Lattice constant c, by material and method

SrBi2Ta2O9 (I4/mmm)
- experiment: 25.142 Å (diffraction)
- calculated, r2SCAN meta-GGA: 24.7 Å

Na2H6PtO6 (P-3)
- experiment: 4.755 Å (diffraction)
- calculated, r2SCAN+D3(BJ): 4.544 Å
- calculated, HSE06+D3: 4.541 Å

NbOCl3 (P42/mnm)
- experiment: 3.96 Å (diffraction)
- calculated, r2SCAN+D3(BJ): 3.792 Å

HgAl2Te4 (P-42m)
- experiment: 6.05 Å
- calculated, r2SCAN meta-GGA: 6.392 Å
- calculated, HSE06 hybrid DFT: 6.389 Å

Li2CeN2 (P-3m1)
- experiment: 5.496 Å
- calculated, DFT (PBEsol): 5.394 Å
- calculated, r2SCAN meta-GGA: 5.431 Å

LuMn2Ge2 (I4/mmm)
- experiment: 10.809 Å (300 K)
- calculated, DFT (PBEsol): 10.61 Å
- calculated, r2SCAN meta-GGA: 10.89 Å

BaGe2P2 (P42mc)
- experiment: 8.5 Å (single crystal, X-ray diffraction)
- calculated, r2SCAN meta-GGA: 8.538 Å

CsSmS2 (R-3m)
- experiment: 24.072 Å
- calculated, DFT (PBEsol): 23.62 Å

DyBi2O4Cl (P4/mmm)
- experiment: 8.893 Å (diffraction)
- calculated, DFT (PBE): 9.1 Å

LaAg2Si2 (I4/mmm)
- experiment: 10.64 Å (diffraction)
- calculated, DFT (PBEsol): 10.53 Å
- calculated, r2SCAN meta-GGA: 10.63 Å

LuAuGe (P63mc)
- experiment: 7.114 Å (diffraction)
- experiment: 7.117 Å (single crystal, 295 K, single-crystal X-ray diffraction)
- calculated, DFT-LDA: 6.952 Å
- calculated, DFT (PBE): 7.17 Å
- calculated, DFT (PBEsol): 7.023 Å

LuMn6Sn6 (P6/mmm)
- experiment: 8.989 Å (powder X-ray diffraction)
- experiment: 8.994 Å
- calculated, r2SCAN meta-GGA: 9.145 Å